{"compound": "SbSeBr", "space_group": "Pnma", "method": "HSE06@PBE", "calculated band-gap energy [eV]": 1.7, "measured": "band gap 1.84 eV (SbSI type)"}
{"compound": "BiSbTe3", "space_group": "Immm", "method": "SevenNet-l3i5 (machine-learned potential)", "bulk modulus K [GPa]": 40}
{"compound": "CrTe2", "space_group": "Pa-3", "system": "spins ferromagnetic", "method": "DFT (PBEsol)", "DOS within ~0.4 eV of E_F [states/eV per atom]": 0.559, "spin polarization around the Fermi energy [%]": -15.65, "maximum atom-resolved spin moment [Bohr magnetons]": 2.378}
{"compound": "Y3InS3Se3", "space_group": "R3m", "method": "PET-OMAD-S+D3(BJ) (machine-learned potential)", "remark": "without LO-TO splitting", "ω_max(Γ) [1/cm]": 292}
{"compound": "rock-salt VC", "space_group": "Fm-3m", "method": "AM05", "ΔE_f [eV/atom]": -0.5, "measured": "formation enthalpy -101.9 kJ/mol, or -0.5281 eV/atom (NaCl type)"}
{"compound": "In3ScO6", "space_group": "R-3", "system": "R-3 order with 50% unlike pairs", "method": "DFT (PBE)", "conduction-band effective mass [m_0]": 0.26}
{"compound": "InGe", "space_group": "P63/mmc", "method": "DFT (PBEsol)", "ρ [g/cm³]": 6.605, "mean nearest-neighbour (NN) spacing [Å]": 2.875, "a-axis lattice constant [Å]": 4.209, "lattice parameter c [Å]": 6.142, "average distance from the In site to its 6 nearest neighbors [Å]": 2.875}
{"compound": "ScIn2GaN4", "space_group": "P3m1", "system": "+2.4% biaxial strain in the (0001) plane", "method": "DFT (PBE)", "conduction-band effective mass [m_0]": 0.13}
{"compound": "BaInAs", "space_group": "P63/mmc", "method": "PET-OMAD-S (machine-learned potential)", "remark": "without LO-TO splitting", "ω_max(Γ) [1/cm]": 163}
{"compound": "PtPdSi", "space_group": "F-43m", "method": "DFT (PBEsol)", "min. optical phonon freq. at Γ (imag. as negative) [1/cm]": 182.6}
{"compound": "NaHSO4", "space_group": "P21/c", "system": "+1.2% shear strain between [100] and [010]", "method": "r2SCAN meta-GGA", "conduction-band effective mass [m_0]": 0.55}
{"compound": "In3Al2As5", "space_group": "I-4m2", "system": "on the lattice of In3Al2P5", "method": "DFT (PBEsol)", "conduction-band effective mass [m_0]": 0.09}
{"compound": "La2AlLuO6", "space_group": "Pm", "method": "DFT (PBE)", "conduction-band effective mass [m_0]": 0.53}
{"compound": "Zr4Al3", "space_group": "P6/mmm", "system": "+2.4% biaxial strain in the (0001) plane, other dimensions held", "method": "LAK", "DOS within ~0.2 eV of E_F [states/eV per atom]": 0.400}
{"compound": "W2SSe3", "space_group": "P-3m1", "system": "P-3m1 order with 5% unlike pairs", "method": "DFT-LDA", "remark": "doubtful: it includes the strain energy of another functional's geometry", "energy measured from that of the P-3m1 ordering with an unlike-pair fraction of 20% [meV per atom]": 0.215}
{"compound": "K4BePAs", "space_group": "R3m", "system": "+3.38% shear strain between [1-100] and [0001]", "method": "HSE06@PBE", "calculated band-gap energy [eV]": 1.6}
{"compound": "K5LiS3", "space_group": "P-62m", "method": "PET-MAD-S 1.6+D3(BJ) (machine-learned potential)", "volume per atom [A^3/atom]": 30}
{"compound": "CdNi2O4", "space_group": "I41/amd", "method": "BLYP", "calculated band-gap energy [eV]": 0.0}
{"compound": "Ni2CuAl3", "space_group": "P4mm", "system": "+1.6% uniaxial strain along [001]", "method": "DFT (PBE)", "DOS within ~0.2 eV of E_F [states/eV per atom]": 0.349}
{"compound": "In2Al3Sb2As3", "space_group": "R3m", "system": "at 2 GPa", "method": "DFT-LDA", "calculated band-gap energy [eV]": 0.0}
{"compound": "SnGe", "space_group": "Imm2", "system": "-1.2% biaxial strain in the (100) plane", "method": "GFN1-xTB (tight binding)", "strain energy per atom [meV per atom]": 1.246, "mean in-plane stress (negative in compression) [GPa]": -0.590}
{"compound": "RbAlH4", "space_group": "I-4m2", "method": "HSE06@PBE", "calculated band-gap energy [eV]": 5.2}
{"compound": "BaPbZr2O6", "space_group": "Pmm2", "method": "DFT (PBEsol)", "a-axis lattice constant [Å]": 4.171, "b [Å]": 8.333, "lattice parameter c [Å]": 4.203, "ρ [g/cm³]": 7.081, "mean nearest-neighbour (NN) spacing [Å]": 2.183}
{"compound": "SnSi3O8", "space_group": "Cmmm", "system": "+2% biaxial strain in the (001) plane, other dimensions held", "method": "DFT (PBE)", "conduction-band effective mass [m_0]": 0.31}
{"compound": "hexagonal TiB2", "method": "DFT-LDA", "volume per atom [A^3/atom]": 8, "measured": "volume 8.59 Å³/atom (diffraction)"}
{"compound": "Ta4Nb4SiCN4", "space_group": "C222", "system": "-3% biaxial strain in the (001) plane", "method": "DFT (PBEsol)", "volume per atom [A^3/atom]": 12}
{"compound": "monoclinic Li2ZrO3", "space_group": "C2/c", "system": "-0.5% biaxial strain in the (001) plane", "method": "rigid-ion Morse (force field)", "strain energy per atom [meV per atom]": 0.338, "mean in-plane stress (negative in compression) [GPa]": -1.094}
{"compound": "InGaAs2", "space_group": "P3m1", "system": "at 4 GPa", "method": "DFT (PBE)", "volume per atom [A^3/atom]": 25}
{"compound": "Tl2LaLuS4", "space_group": "C2/m", "method": "MACE-MPA-0 (machine-learned potential)", "remark": "without LO-TO splitting", "ω_max(Γ) [1/cm]": 252}
{"compound": "Gd2Ru5In9", "space_group": "I4/mmm", "method": "PBE+U", "maximum atom-resolved spin moment [Bohr magnetons]": 6.950}
{"compound": "Ge2SiN4", "space_group": "I-42d", "system": "-3.6% biaxial strain in the (001) plane", "method": "PET-OMat-S (machine-learned potential)", "volume per atom [A^3/atom]": 11}
{"compound": "CdPbSTe", "space_group": "R3m", "system": "on the lattice of CdHgSTe", "method": "HSE06 hybrid DFT", "calculated band-gap energy [eV]": 1.5}